GeNH6F in R3m by rVV10 -> V/N 10.5 Å^3/atom
GaAl3N2P2 in Cmm2 by DFT-LDA -> calculated band gap 0.00 eV
CsCl2 in I4/mmm by DFT (PBEsol) (remark: without LO-TO splitting) -> maximum zone-center phonon frequency (no LO-TO splitting) 342 cm-1
Zn2Sc3InO8 in R-3m, keeping the Zn2Al3InO8 lattice by DFT (PBEsol) -> static dielectric constant ε0 12.0
Mg4SnGe in P4/mmm by WC (remark: doubtful: it includes the strain energy of another functional's geometry) -> energy of mixing ΔE_mix (reference states: Mg2Ge and Mg2Sn, both in space group Fm-3m) 14.82 meV atom⁻¹
CsKIn2Pb2 in P4mm, [100]–[001] shear strain: +1.12% by r2SCAN meta-GGA -> average nearest-neighbor distance 3.311 Å, minimum first-shell distance around In 3.098 Å, longest In–neighbour distance in the first coordination sphere 3.136 Å
kesterite CdAg2SnS4 by OFR2 (remark: doubtful: it includes the strain energy of another functional's geometry) -> ΔEf -0.42 eV/atom; vs experimental value: CdAg2SnS4 (phase not stated): formation enthalpy -383.3 kJ/mol (298 K)
PbZn3TeSeS2 in Pm by HSE06 hybrid DFT -> max. Γ phonon freq. (computed cell) 304.4 cm-1, energy of mixing ΔE_mix (reference states: PbZn3TeSe3 and PbZn3TeS3, both in space group Pm) 14.28 meV atom⁻¹
MnSTe in F-43m by HSE06 hybrid DFT -> calculated band gap 0.37 eV
AlB2 in P6/mmm, under uniaxial strain of +1.2% in the [11-20] direction by DFT (PBEsol) -> DOS near EF (about ±0.2 eV) 0.124 states/eV per atom, strain energy 2.107 meV atom⁻¹, longitudinal stress in uniaxial tension (+) or compression (−) 6.551 GPa
NaInS2 in P-3m1 by r2SCAN meta-GGA -> ΔEf -1.09 eV/atom
Ge3Si5 in R3m by LAK -> calculated minimum direct band gap 1.468 eV
AgAlS2 in R-3m by HSE06 hybrid DFT -> V/N 19.8 Å^3/atom; vs experimental value: AgAlS2 (P3m1): volume 18.14 Å³/atom (diffraction)
Co3Rh in Pm-3m, on the lattice of Ir3Rh by PET-OMat-S (machine-learned potential) (remark: without LO-TO splitting) -> maximum zone-center phonon frequency (no LO-TO splitting) 114 cm-1
Ga2Al2As3Sb in R3m by DFT (PBEsol) (remark: without LO-TO splitting) -> maximum zone-center phonon frequency (no LO-TO splitting) 355 cm-1
AuInS2 in R-3m, under uniaxial strain of +1% in the [0001] direction by LAK -> calculated minimum direct band gap 1.811 eV
Zr3CN2 in Cm by TPSS -> calculated band gap 0.00 eV
La3Au3Bi2SbH3 in R3 by DFT (PBEsol) -> K0 72 GPa
SrCeHg2 in P4/mmm by HSE06 hybrid DFT -> magnetic moment 0.27 μB per atom
full-Heusler Co2FeAl, ε_biax = -3% in the (001) plane, all other strains zero by r2SCAN meta-GGA -> DOS near EF (about ±0.2 eV) 0.202 states/eV per atom, ⟨vF⟩ 7.720 10⁵ m/s, spin polarisation in the vicinity of the Fermi level 78.98 %, maximum local spin moment 2.901 μ_B, strain energy 31.30 meV atom⁻¹, average in-plane stress (tensile positive) -15.99 GPa; vs experimental value: CoFe0.5Al0.5 (Pm-3m): ordered moment 2.68 μB (film, 10 nm, for Fe, 300 K, XMCD sum rules)
LiAt in F-43m by HISS -> V/N 35.9 Å^3/atom
ZrNb2N in P4/nmm by DFT (PBEsol) -> ΔEf -0.92 eV/atom
ZnO, under uniaxial strain of -1% in the [1-100] direction by DFT (PBEsol) -> V/N 11.7 Å^3/atom; vs experimental value: unstrained ZnO (P63mc): volume 11.90 Å³/atom (293 K, diffraction)
Zr2TiNb6 in Fmmm by vdW-DF3-opt2 -> DOS near EF (about ±0.2 eV) 1.616 states/eV per atom